alpha-Hf(HPO4)2·H2O: calculated and measured properties

### Volume
| source | value | notes |
|---|---|---|
| r2SCAN+rVV10 | 10.6 Å³/atom | calculated |
| experiment | 11.15 Å³/atom | diffraction |